First-principles data

At the optPBE-vdW level, CoSrN$_{2}$ (space group Cmce) shows a volume of 14.2 Å^3/atom.

At the DFT (PBEsol) level, B19 AuTi martensite shows a volume of 16.3 Å^3/atom. Experiment gives AuTi (Pm-3m) a volume of 17.23 Å³/atom (diffraction).

At the SevenNet-l3i5 (machine-learned potential) level, Ba4GeTeBr2 (space group P2/m) shows a volume of 41.3 Å^3/atom.

According to DFT (PBEsol), BiAs7Se12 (space group Pm) has a volume of 24.3 Å^3/atom.